Simulation summary

HSE run on Na4TiO4 (space group No. 2) finished: calculated E_g^dir = 5.01 eV
HSE run on K3TiF7 (space group No. 166) finished: calculated E_g^dir = 4.94 eV
HSE run on K2BeO2 (space group No. 14) finished: calculated E_g^dir = 4.61 eV
HSE run on BeWN2 (space group No. 186) finished: calculated E_g^dir = 2.02 eV
HSE06+D3 run on CdCl2 (space group No. 129) finished: calculated E_g^dir = 3.45 eV, crystallographic density D_x = 4.46 g/cm3, energy above the lowest-energy combination of other phases = 146 meV per atom [experiment: CdCl2 (R-3m): band gap 6.4 eV (single crystal, near-normal-incidence reflectance), density 4.05 g/cm³ (given as relative density)]
HSE06+D3 run on CdInIO6 (space group No. 150) finished: calculated E_g^dir = 2.98 eV, crystallographic density D_x = 6.58 g/cm3, energy above the lowest-energy combination of other phases = -65 meV per atom
r²SCAN run on Li2SrTiS4 (space group No. 121) finished: calculated E_g^dir = 2.18 eV
HSE run on Sc2S3-type Lu2Se3 finished: calculated E_g^dir = 1.99 eV
r²SCAN run on Tl2MgBr4 (space group No. 139) finished: calculated E_g^dir = 3.97 eV
HSE06+D3 run on Tl5Se2Br (space group No. 140) finished: calculated E_g^dir = 0.35 eV, crystallographic density D_x = 9.02 g/cm3, energy above the lowest-energy combination of other phases = -13 meV per atom
HSE run on KScO2 (space group No. 166) finished: calculated E_g^dir = 5.89 eV
HSE run on ThI2F2 (space group No. 166) finished: calculated E_g^dir = 3.68 eV
HSE run on LuSI (space group Pmmn) finished: calculated E_g^dir = 3.41 eV
HSE run on VO(AsO4) (space group C2) finished: calculated E_g^dir = 3.94 eV
HSE run on Th4H3(NH2)N4 (space group No. 1) finished: calculated E_g^dir = 3.03 eV
HSE run on Rb2GeS3 (space group No. 12) finished: calculated E_g^dir = 3.52 eV
HSE06+D3 run on Cu4TeI2 (space group No. 160), spin-unpolarized finished: calculated E_g^dir = 1.38 eV, crystallographic density D_x = 6.77 g/cm3
HSE run on Rb2Zn2O3 (space group No. 14) finished: calculated E_g^dir = 3.10 eV
HSE run on ThO2 (space group No. 62) finished: calculated E_g^dir = 5.10 eV, crystallographic density D_x = 10.76 g/cm3, energy above the lowest-energy combination of other phases = 148 meV per atom [experiment: ThO2 (fluorite (cubic), Fm-3m): band gap 5.4 eV (single crystal, spectroscopic ellipsometry); ThO2 (fluorite, Fm-3m): density 10 g/cm³ (theoretical density)]
r2SCAN+rVV10 run on Ag2ZnIBr3 (space group No. 166) finished: calculated E_g^dir = 1.54 eV
HSE run on YBi2O4Cl (space group No. 123) finished: calculated E_g^dir = 2.78 eV
r²SCAN run on Na4SiS4 (space group No. 114) finished: calculated E_g^dir = 3.45 eV
HSE run on Pb2ScTaO6 (space group No. 146) finished: calculated E_g^dir = 4.13 eV, crystallographic density D_x = 8.95 g/cm3, energy above the lowest-energy combination of other phases = 24 meV per atom
HSE06+D3 run on BiBr2Cl (space group No. 12) finished: calculated E_g^dir = 3.70 eV, crystallographic density D_x = 5.07 g/cm3, energy above the lowest-energy combination of other phases = 14 meV per atom
HSE run on Rb4SnO4 (space group No. 2) finished: calculated E_g^dir = 3.87 eV
HSE run on KNa2TaTe4 (space group No. 121) finished: calculated E_g^dir = 1.44 eV
HSE run on RbI7 (space group No. 7) finished: calculated E_g^dir = 2.14 eV
r²SCAN run on KBaScGe2O7 (space group No. 2) finished: calculated E_g^dir = 4.43 eV
HSE run on In2Ti2O7 (space group Fd-3m) finished: calculated E_g^dir = 2.25 eV
HSE run on LaNCl (space group No. 12) finished: calculated E_g^dir = 1.22 eV
r²SCAN run on Ta2N3F (space group No. 12) finished: calculated E_g^dir = 2.50 eV
r2SCAN+rVV10 run on LaHSe (space group No. 194) finished: calculated E_g^dir = 2.49 eV